DFT results

[PBEsol] In5N2PAs2 (R3m), biaxially strained by +1.6% in the (0001) plane (remark: without LO-TO splitting): ω_max(Γ) = 506 1/cm
[PBEsol] hafnium tin oxide HfSnO4 (I-4m2) (remark: without LO-TO splitting): ω_max(Γ) = 709 1/cm
[r2SCAN] PdNi2InSb (P3m1), at 7.5 GPa (remark: without LO-TO splitting): ω_max(Γ) = 294 1/cm
[HSE06] yttrium titanium germanide YTi2Ge2 (I4/mmm) (remark: without LO-TO splitting): ω_max(Γ) = 309 1/cm
[r2SCAN+D3(BJ)] Sb4S3SeTe2 (R3m), [11-20]–[1-100] shear strain: +1.8% (remark: without LO-TO splitting): ω_max(Γ) = 256 1/cm
[r2SCAN] Ni2Ga2Al (P-3m1), +1% biaxial strain in the (0001) plane (remark: without LO-TO splitting): ω_max(Γ) = 346 1/cm
[rVV10] NiTe (R-3m) (remark: without LO-TO splitting): ω_max(Γ) = 229 1/cm
[PET-OMat-S (machine-learned potential)] NaSbSe2 (R-3m) (remark: without LO-TO splitting): ω_max(Γ) = 181 1/cm
[HSE06] GaAlAsSb (Pmc21), biaxially strained by +0.5% in the (100) plane (remark: without LO-TO splitting): ω_max(Γ) = 352 1/cm
[PBEsol] La3YB4S12 (Pm) (remark: without LO-TO splitting): ω_max(Γ) = 956 1/cm
[PBEsol] magnesium zinc oxide Mg2Zn3O5 (I-4m2), at 3 gigapascals (remark: without LO-TO splitting): ω_max(Γ) = 626 1/cm
[r2SCAN] BaCaMgTe3 (Cmcm), -1.5% biaxial strain in the (100) plane (remark: without LO-TO splitting): ω_max(Γ) = 280 1/cm
[MACE-MPA-0 (machine-learned potential)] B1 InN, [110]–[001] shear strain: +4.5% (remark: without LO-TO splitting): ω_max(Γ) = 213 1/cm [measured: InN (F-43m): highest zone-centre phonon 457 cm⁻¹ (film, Raman scattering)]
[PBEsol] lithium barium antimonide Li4BaSb2 (R-3m) (remark: without LO-TO splitting): ω_max(Γ) = 374 1/cm
[PBEsol] titanium gallium carbide Ti2GaC (R-3m) (remark: without LO-TO splitting): ω_max(Γ) = 662 1/cm
[r2SCAN] MgTiRuIr (F-43m), -1% biaxial strain in the (111) plane (remark: without LO-TO splitting): ω_max(Γ) = 357 1/cm
[PET-MAD-S 1.6 (machine-learned potential)] tantalum niobium tungsten silicide TaNbWSi6 (Fmm2) (remark: without LO-TO splitting): ω_max(Γ) = 375 1/cm
[HSE06] WMnNiAl intermetallic (F-43m) (remark: without LO-TO splitting): ω_max(Γ) = 333 1/cm
[r2SCAN] SnPbGe3Si3 (Pm), biaxially strained by -1.6% in the (001) plane (remark: without LO-TO splitting): ω_max(Γ) = 377 1/cm
[r2SCAN] In3AlAs2Sb2 (P3m1), +2% uniaxial strain along [0001] (remark: without LO-TO splitting): ω_max(Γ) = 329 1/cm
[PBEsol] lithium lutetium ruthenium hydride LiLuRuH6 (F-43m) (remark: without LO-TO splitting): ω_max(Γ) = 1900 1/cm
[PBEsol] SrLaNi4 intermetallic (F-43m) (remark: without LO-TO splitting): ω_max(Γ) = 218 1/cm
[HSE06] magnesium palladium antimonide Mg2Pd3Sb (P-3m1), biaxially strained by +1.2% in the (0001) plane (remark: without LO-TO splitting): ω_max(Γ) = 257 1/cm
[MACE-MPA-0 (machine-learned potential)] rubidium indium selenide RbInSe (Cmcm) (remark: without LO-TO splitting): ω_max(Γ) = 162 1/cm